{"formula": "hexagonal ruthenium", "sg": "P6₃/mmc", "case": "[21̄1̄0] tensile test under a steady hydrostatic tensile preload of 2 GPa, otherwise free to deform, stress and strain zeroed after preloading", "xc": "r²SCAN", "dilatation at 13.8% applied strain in tension [%]": 5.9, "dilatation at 15% applied strain in tension [%]": 6.0}
{"formula": "perovskite SrHfO3 with 1 Y for Hf and 1 F for O in 8 formula units", "case": "lowest arrangement found, stress-free, space group P1, pseudocubic axes a ≤ b ≤ c", "xc": "r²SCAN+rVV10", "remark": "not checked against measurements; includes local shifts around the defects", "average Hf polar off-centering along a [Å]": 0.014, "average Hf polar off-centering along b [Å]": 0.001, "mean Hf polar displacement along the c axis [Å]": 0.006, "point-charge polarization with formal ionic charges [μC/cm²]": 1.3}
{"formula": "amorphous Ga-Zn oxide (Ga:Zn = 1:2)", "case": "Zn atom (bonded to 4 O; 3.08 Å from the defect) at interstitial H (charge +1; as a hydroxyl; nearest metals Ga at 2.4 Å, Zn at 2.5 Å, Zn at 2.6 Å, Ga at 2.8 Å and Zn at 3.1 Å)", "xc": "HSE06 on r²SCAN geometries", "remark": "such values missed their lab check; a learned potential made the glass", "⁶⁷Zn quadrupolar coupling constant C_Q [MHz]": -19.1}
{"formula": "CoAl(110) slab with Al/Co termination and a PF₃ adsorbate layer", "case": "slab cell with a surface area of 0.91 nm²", "xc": "rev-vdW-DF2", "remark": "at best metastable in rev-vdW-DF2; a forced packing, past saturation", "work function Φ at 7.7 nm⁻² [eV]": 5.54, "layer-averaged Bader charge of the adsorbates at a surface density of 7.7 nm⁻² [e]": -0.25}
{"formula": "cubic titanium carbide", "sg": "Fm3̄m", "case": "Ru diffusion via vacancies, on the Ti sublattice, in a pair with one Ti vacancy", "xc": "optB86b-vdW on r²SCAN geometries", "remark": "not checked against measurements; an upper bound; a lower path may be missing; activation energies built on it missed their lab check", "migration barrier in all three dimensions [eV]": 5.08, "maximum saddle-point energy of the dopant-moving jumps, with the lowest dopant–vacancy pair as zero [eV]": 4.87}
{"formula": "bare Pt(111)", "case": "one impact of a neutral 14.3 eV Xe atom, incident at 45° from the normal, on a line that passes 1.40 Å from Pt at the top and 1.12 Å from Pt at the top, slab at 0 K", "xc": "PBEsol molecular dynamics", "remark": "not checked against measurements; one trajectory, not a mean", "final translational energy E_f of scattered Xe [eV]": 6.67, "energy ratio E_1/E_0 of the scattered Xe projectile [%]": 46.7}
{"formula": "free pair of neutral carbon and technetium atoms", "case": "spin-polarized (unrestricted), lowest state found", "xc": "scalar-relativistic r²SCAN", "expectation value of the S² operator with the atoms 0.15 Å apart": 0.75, "expectation value of the S² operator with the atoms 0.2 Å apart": 0.75, "expectation value of the S² operator with the atoms 0.25 Å apart": 0.75, "expectation value of the S² operator with the atoms 0.3 Å apart": 0.75, "expectation value of the S² operator with the atoms 0.35 Å apart": 0.75, "expectation value of the S² operator with the atoms 0.4 Å apart": 0.75}
{"formula": "TiN(111), with a full layer of NH in the places of the next N", "case": "adsorbed product of the step N-H* + HfCl4 → N-HfCl3* + HCl, coverage 1.08 per nm²", "xc": "r²SCAN on r²SCAN+rVV10 geometries", "remark": "an idealized termination; the product may have lower forms", "Φ_(surface+adsorbate) [eV]": 5.22}
{"formula": "alpha-gallium nitride", "case": "N interstitial paired with N-site O, ground-state configuration in each charge state", "xc": "DD-r²SCAN", "remark": "not checked against measurements", "algebraically smallest eigenvalue of P_ij, the elastic dipole tensor, in the 0 charge state (positive if the crystal expands) [eV]": 7.3, "P_2 (q = 0), elastic dipole tensor eigenvalue with P_1 ≤ P_2 ≤ P_3 (positive for expansion) [eV]": 12.8, "largest principal value of the elastic dipole tensor in charge state 0 (positive for lattice expansion) [eV]": 19.8}
{"formula": "C-alloyed polar Pca2₁ Hf₀.₅Zr₀.₅O₂ with C on 12.5% of cation sites", "case": "zero external stress, one Hf₁₄Zr₁₄C₄O₆₄ SQS supercell, one domain, index 1 for the long axis and 3 for the polar axis, pointing along P relative to fluorite", "xc": "r²SCAN+rVV10", "clamped-ion C33 [GPa]": 452}
{"formula": "hexagonal ScPdSn", "sg": "P6̄2c", "xc": "r²SCAN", "cell parameter a [Å]": 7.491, "cell length c [Å]": 7.193, "expt.": "a = 7.475 Å (X-ray diffraction)"}
{"formula": "trigonal RhGe₄", "sg": "P3₁21", "case": "r2SCAN-relaxed structure", "xc": "r²SCAN", "areal ballistic conductance for transport normal to the (0001) plane [×10¹⁵ S/m²]": 0.302, "areal ballistic conductance for transport normal to the (101̄0) plane [×10¹⁵ S/m²]": 0.183, "areal ballistic conductance for transport normal to the (112̄0) plane [×10¹⁵ S/m²]": 0.181, "areal ballistic conductance for transport normal to the (101̄1) plane [×10¹⁵ S/m²]": 0.232}
{"formula": "Mo_Ni in δ-Ni₂Si(100) (Ni-terminated, 0.7 Å below the surface)", "case": "lattice parameters b < a < c", "xc": "rev-vdW-DF2", "remark": "this method missed its lab check on pure metals; the clean slab may be magnetic", "Mo-for-Ni substitutional energy E_subst (reference states: pure solid Mo, pure ferromagnetic solid Ni) [eV]": 1.90}
{"formula": "CuAu-I Ga₀.₅Al₀.₅As", "case": "interstitial N atom, alloy with an ordered atomic arrangement", "xc": "r²SCAN with HSE06 band edges", "remark": "a lower state may be missing", "most positive stable charge [e]": 1, "q_min (lowest stable charge state) [e]": -1}
{"formula": "amorphous Si₃N₄ with surface densities of 4.3 NH₂ and 4.3 NH per nm²", "case": "reaction N-H* + MoOF4 → N-MoOF3* + HF at a full inhibitor layer of acetylacetone (enol) (bound by Hacac + NH2* → C5H7O2* + NH3; 3.4 per nm²), 1.16 nm² periodic slab, gas held at 10 Pa", "xc": "transition-state theory on r²SCAN+rVV10", "remark": "not checked against measurements; its edge-sharing tetrahedra may be unusually reactive; one patch of a glass that a learned potential made; the slab has a lower form; with estimated vibrations", "Arrhenius activation energy for product desorption into the gas phase at 400 °C [eV]": 0.27, "log10 of the pre-exponential factor for product desorption in s⁻¹ at 400 °C": 14.2, "log10[k_des(product) (s⁻¹)] at 400 °C": 12.2}
{"formula": "the gas-phase dissociative electron attachment e⁻ + (CH2SiH2)2 → C2H7Si2 (SMILES [CH]1[SiH2]C[SiH2]1) + H⁻", "case": "parent molecule: 1,3-disilacyclobutane", "xc": "r²SCAN-D4//ωB97X-D3(BJ)", "remark": "not checked against measurements", "reaction threshold energy from thermochemistry at 0 K [eV]": 3.31}
{"formula": "amorphous InGaZnO₄ with 6.9 OH groups/nm²", "case": "surface O atom (bonded to Ga, and to Si of the adsorbate; 0.5 Å above the adsorbate-free surface's top heavy atom) beside the adsorbed product of the step O-Si(SiCl3)Cl2* + H2O → O-Si(SiCl3)Cl(OH)* + HCl (earlier: Si2Cl6 binds at O-H and loses Cl as HCl; SiCl3 = trichlorosilyl), 0.86 nm⁻² coverage", "xc": "r²SCAN ΔSCF on r²SCAN+rVV10 geometries", "remark": "its lab check passed, but had no case like this; one small patch, and a learned potential made the glass; the surface is metastable, as it has a lower form; the product may have lower forms", "O 1s core ionization energy (relative to the vacuum level of the surface with no adsorbate, calibrated using one experimental peak) [eV]": 536.14, "O 1s BE shift from the substrate signal [eV]": 1.59, "O 1s BE shift from the substrate line (initial-state part only) [eV]": 0.51, "ΔBE_final(O 1s) vs. substrate peak [eV]": 1.08}
{"formula": "COH(ads) on HfN(100) with Hf/N termination", "xc": "rev-vdW-DF2", "remark": "this method missed its lab check; the program warned about an electronic state", "formation energy relative to CH₄(g), H₂O(g) and H₂(g) [eV]": 2.64}
{"formula": "a free-standing (011) film of 8 cation layers cut from polar orthorhombic (Pca21) HfO2", "case": "polar axis c, with 1 × (F⁻ added on the positive face and H⁺ added on the negative face) per 37 Å² cell", "xc": "one-shot HSE06 on r²SCAN+rVV10 orbitals and geometries", "remark": "this method missed its lab check; sensitive to the arrangement of H; the k-mesh can miss a band edge", "E_vac − E_VBM(bulk) at the positive polar surface [eV]": 9.49, "bulk-referenced ionization potential of the negatively polarized surface [eV]": 6.93}
{"formula": "gaseous GeFI", "case": "name: fluoroiodogermylene", "xc": "ωB97X-D3(BJ)", "interatomic distance d(Ge-F) [Å]": 1.752, "interatomic distance d(Ge-I) [Å]": 2.521, "∠F–Ge–I [°]": 99}
{"formula": "gas-phase reaction AlHCl2 → AlCl + HCl", "xc": "CCSD(T)//PBE0-D3(BJ)", "remark": "the same calculation in ωB97M-V missed its lab check", "molar reaction enthalpy at 298 K [kJ mol⁻¹]": 211.9}
{"formula": "gaseous GeMe3(StBu)", "case": "name: (tert-butanethiolato)trimethylgermane", "xc": "B2GP-PLYP-D3(BJ)//ωB97X-D3(BJ)", "remark": "not checked against measurements; the ion is at best metastable", "adiabatic electron affinity E_ea [eV]": -0.67, "negative-ion vertical detachment energy [eV]": 1.08}
{"formula": "tetragonal rutile tin dioxide", "case": "Sn-site Bi, net charge -1 e", "xc": "r²SCAN", "mean Bader charge on 2 O atoms at 2.2 Å from the defect centre [e]": -1.27, "mean Bader charge on 4 O atoms at 2.3 Å from the defect centre [e]": -1.28, "mean Bader charge on 2 Sn atoms at 3.3 Å from the defect centre [e]": 2.58, "mean Bader charge on 4 O atoms at 3.6 Å from the defect centre [e]": -1.29, "mean Bader charge on 3 Sn atoms at 3.8 Å from the defect centre [e]": 2.57}
{"formula": "[CoF₂(H₂O)₄](aq) ⇌ [CoF₂(OH)(H₂O)]⁻(aq) + 2 H₂O + H⁺(aq)", "xc": "ωB97M-V/C-PCM//B3LYP-D4 with no outer waters and a literature proton hydration energy", "remark": "the same calculation in ωB97M-V/SMD missed its lab check", "negative base-10 logarithm of the acid dissociation constant at 25 °C": 10.1}
{"formula": "α-quartz silica", "case": "Si-site Cd, overall spin moment 1 μB when the defect charge is +1, 0 μB when it is 0", "xc": "r²SCAN", "remark": "it has rearranged away from the named sites; the same atoms are lower as another defect; from an extrapolated curve; such values missed their lab check", "Franck–Condon relaxation energy in charge state +1 after a vertical transition from charge state 0 [eV]": 0.76, "dimensionless Huang–Rhys coupling constant S for the defect relaxing in charge state +1 from its charge 0 geometry": 25}
{"formula": "amorphous In-Zn oxide (In:Zn = 1:1)", "case": "In atom (bonded to 6 O at 2.09 to 2.26 Å), defect-free, quenched sample 2", "xc": "LAK on r²SCAN geometries", "remark": "such values missed their lab check, which had only other elements; a learned potential made the glass", "C_Q (e²qQ/h) of ¹¹⁵In [MHz]": 139}
{"formula": "Zr4Al3", "sg": "P6/mmm", "case": "off-center C on Al's site", "xc": "PBEsol + defect scattering theory", "remark": "not checked against measurements; another form has nearly the same energy", "Δρ_0,avg/c in the dilute limit [μΩ cm per at.%]": 13.5}
{"formula": "amorphous ternary oxide containing indium and gallium in a mole ratio of 1 to 1", "case": "O atom (neighbours Ga at 1.84 Å (which has 4 O), Ga at 1.92 Å (4 O), In at 2.09 Å (5 O); 2.4 Å from the defect) at an O vacancy (charge +2; the missing O was bonded to 2 In and 1 Ga; nearest metals In at 2.2 Å, In at 2.2 Å, Ga at 2.3 Å, Ga at 3.5 Å and Ga at 3.5 Å), spectrum broadened by 1 eV, photon energies calibrated using the experimental ZnO peak", "xc": "r²SCAN with a full core hole", "remark": "not checked against measurements; a learned potential made the glass", "O K-edge XAS peak cross-section (1st of 3 peaks) [Mb]": 1.00, "cross section at the 2nd of 3 maxima in the O K-edge NEXAFS [Mb]": 0.82, "O K-edge XAS peak height (absolute cross section, 3rd of 3 peaks) [Mb]": 0.78}
{"formula": "gas-phase reaction WCl5(NHtBu) → WCl5 + NHtBu", "xc": "PBE0-D3(BJ)", "d_reactant(W-N), leaving ligand [Å]": 1.925, "sum of Wiberg-Mayer bond orders to the leaving ligand": 1.18, "relaxed force constant of the dissociating bond [N/m]": 346, "net Bader charge on the leaving group in the reactant [e]": -0.19, "bond snapping energy (electronic, unrelaxed fragments) [kJ mol⁻¹]": 342}
{"formula": "vapor-phase ligand metathesis of AlF₃ with AlI₃ giving AlF₂I and AlFI₂", "xc": "collision-limit rate theory on CCSD(T)//ωB97X-D3(BJ)", "remark": "not checked against measurements; no saddle was found, and the real rate may be far lower; the pair may be trapped as a complex", "log10 of the upper-bound bimolecular rate constant in cm³/(molecule·s) at 100 °C (high-pressure limit)": -9.7, "log10 of the upper-bound bimolecular rate constant in cm³/(molecule·s) at 200 °C (high-pressure limit)": -9.6, "log10 of the upper-bound bimolecular rate constant in cm³/(molecule·s) at 300 °C (high-pressure limit)": -9.6, "log10 of the upper-bound bimolecular rate constant in cm³/(molecule·s) at 400 °C (high-pressure limit)": -9.5}
{"formula": "clean W(110)", "case": "reaction Mo(cht)(CO)3 → C10H7MoO3* + H* (by C-H scission; Mo(cht)(CO)3 = tricarbonyl(cycloheptatriene)molybdenum) at a full inhibitor layer of aniline (bound by aniline → C6H6N* + ½ H2; 2.0 per nm²), less one molecule per cell,, in-plane cell area 1.48 nm²", "xc": "r²SCAN+rVV10", "C–H distance of the forming or breaking bond in the activated complex [Å]": 1.51, "H–W distance of the forming or breaking bond in the activated complex [Å]": 1.82, "C–W distance of the forming or breaking bond in the activated complex [Å]": 2.25}
{"formula": "monoclinic HfO₂, space group P21/c, with La on 9.38% and P on 9.38% of cation sites", "case": "fully relaxed Hf₂₆La₃P₃O₆₄ supercell, one special quasi-random structure", "xc": "PBEsol", "mean static relative permittivity at constant strain": 20.0, "smallest eigenvalue of the static ε_r tensor at zero strain change": 17.3, "intermediate principal low-frequency dielectric constant at constant strain, ionic plus electronic": 20.0, "largest principal static dielectric constant at fixed strain": 22.8}